Calculated properties

ordered Na₀.₂₅Li₀.₇₅HSe (P2, No. 3) by PBEsol → E_f -0.62 eV per atom
LaRuNiAs₂ (P4/nmm, No. 129) by BEEF-vdW (remark: doubtful: it includes the strain energy of another functional's geometry) → E_f -0.81 eV per atom
EuZnIn (Imm2, No. 44) by PBEsol → E_f -0.44 eV per atom
Sc6Co3As2P (C2) by r²SCAN → E_f -0.88 eV per atom
Nb₅VMo₆Si₄ (C2, No. 5) by LDA (remark: doubtful: it includes the strain energy of another functional's geometry) → E_f -0.43 eV per atom
Y₆Cu₆InGe₂ (C2/m, No. 12) by MS-B86bl (remark: doubtful: it includes the strain energy of another functional's geometry) → E_f -0.46 eV per atom
NbSiSe (P4/nmm, No. 129) by HSE06+D3(BJ) (remark: doubtful: it includes the strain energy of another functional's geometry) → E_f -0.80 eV per atom
CoPt2Cu4 (P1) by PBEsol → E_f -0.03 eV per atom
Ca₃PdAl₃Ge₂ (P-62m, No. 189) by r2SCAN+SOC (remark: doubtful: it includes the strain energy of another functional's geometry) → E_f -0.70 eV per atom
Ta3TeSe5 (Cm) by HSE06+D3(BJ) → E_f -0.84 eV per atom
FeCoPt₆Ni₆ (Cm, No. 8) by PBEsol → E_f -0.01 eV per atom
ordered AuN₂Te₀.₅Se₀.₅ (P1, No. 1) by rev-vdW-DF2 → E_f 0.01 eV per atom
Cs₄Sb₂O₅ (Cm, No. 8) by LAK → E_f -1.75 eV per atom
MgScRhPt (F-43m, No. 216) by MS-B86bl (remark: doubtful: it includes the strain energy of another functional's geometry) → E_f -0.94 eV per atom
Mg2CdO3 (C2/c) by PBEsol → E_f -2.17 eV per atom
monoclinic copper germanium sulfide by PET-OMAD-S (machine-learned potential) → E_f -0.37 eV per atom [measured: formation enthalpy -214 kJ/mol (by electromotive force measurements)]